At the DFT-PBEsol level, ZrSi<sub>4</sub>C<sub>5</sub> in R3m, rhombohedral shows a volume per atom of 11.4 Å³ per atom. At the DFT-r2SCAN level, Ca<sub>4</sub>Co<sub>3</sub>Ir<sub>3</sub>Pb<sub>2</sub> in R-3m, rhombohedral shows a volume per atom of 19.6 Å³ per atom. According to PET-OMat-S (machine-learned potential), Co<sub>6</sub>Al<sub>5</sub>Ga<sub>3</sub> in Pm, monoclinic (Pm order with 42% unlike pairs) has a volume per atom of 13.1 Å³ per atom. At the DFT-PBEsol level, YRh<sub>2</sub>Si<sub>2</sub> in I4/mmm, tetragonal shows a volume per atom of 16.0 Å³ per atom. According to DFT-HSE06, Ag<sub>2</sub>Ir<sub>5</sub> in I4/mmm, tetragonal has a volume per atom of 14.9 Å³ per atom. At the MEAM (force field) level, Pt in Fm-3m shows a volume per atom of 15.0 Å³ per atom. Experiment gives it a volume of 15.08 Å³/atom (diffraction). According to DFT-HSE06, B<sub>6</sub>As<sub>5</sub>Sb in Cm, monoclinic (-2% biaxial strain in the (001) plane) has a volume per atom of 13.8 Å³ per atom. At the DFT-PBEsol level, HfZrTi<sub>2</sub>Pd<sub>4</sub>Cu<sub>4</sub>Ga<sub>4</sub> in I-42m, tetragonal shows a volume per atom of 14.6 Å³ per atom. At the PET-OMat-S (machine-learned potential) level, BeZnSe<sub>2</sub> in Cm, monoclinic (+0.8% uniaxial strain along [010]) shows a volume per atom of 20.4 Å³ per atom. According to PET-MAD-S 1.6 (machine-learned potential), BaSrPdAg<sub>3</sub>Ga<sub>4</sub> in I2<sub>1</sub>2<sub>1</sub>2<sub>1</sub>, orthorhombic has a volume per atom of 22.1 Å³ per atom. At the DFT-HSE06 level, PdSi in F-43m, cubic shows a volume per atom of 19.7 Å³ per atom. In experiments on PdSi (Pnma), the volume is 14.65 Å³/atom (diffraction). At the DFT-r2SCAN level, CaSc<sub>2</sub>Te<sub>4</sub> in I422, tetragonal shows a volume per atom of 34.7 Å³ per atom. At the r2SCAN+D3(BJ) level, YAlCl6 in C2 shows a volume per atom of 25.8 Å³ per atom. According to LAK, CrSi2-type WAl<sub>2</sub> (at 2 GPa) has a volume per atom of 15.3 Å³ per atom. At the MACE-MPA-0 (machine-learned potential) level, KMg<sub>4</sub>Bi<sub>3</sub> in R-3m, rhombohedral shows a volume per atom of 33.5 Å³ per atom. At the DFT-HSE06 level, A-type Y<sub>2</sub>O<sub>3</sub> (-1% uniaxial strain along [11-20]) shows a volume per atom of 13.4 Å³ per atom. Experimentally, unstrained Y2O3 (Ia-3) has a volume of 14.90 Å³/atom (295 K, diffraction). At the PET-OMat-S (machine-learned potential) level, 2H-GeC (-0.75% biaxial strain in the (0001) plane) shows a volume per atom of 12.0 Å³ per atom. According to DFT-r2SCAN, Lu2Pd5B4 in Fmmm has a volume per atom of 13.5 Å³ per atom. According to DFT-HSE06, RbLi2InF6 in R-3 has a volume per atom of 16.2 Å³ per atom. According to r2SCAN+rVV10, C<sub>10</sub>H<sub>10</sub>O<sub>2</sub>S<sub>2</sub> in C2/c, monoclinic (+1.5% biaxial strain in the (010) plane) has a volume per atom of 10.3 Å³ per atom. When unstrained C10H10O2S2 (C2/c) is measured, the volume is 10.54 Å³/atom (153 K, diffraction). According to optPBE-vdW, BaBi in P6<sub>3</sub>/mmc, hexagonal has a volume per atom of 46.0 Å³ per atom. At the PBEsol+D3 level, SnZnTe<sub>2</sub> in P3m1, trigonal shows a volume per atom of 31.9 Å³ per atom. According to DFT-PBEsol, Sr<sub>3</sub>Cu<sub>2</sub>Zn<sub>2</sub>As<sub>4</sub> in P-3m1, trigonal (+2.4% biaxial strain in the (0001) plane) has a volume per atom of 22.5 Å³ per atom. According to MACE-MPA-0 (machine-learned potential), Ti<sub>2</sub>Nb<sub>2</sub>WRu<sub>3</sub> in I4mm, tetragonal has a volume per atom of 15.7 Å³ per atom.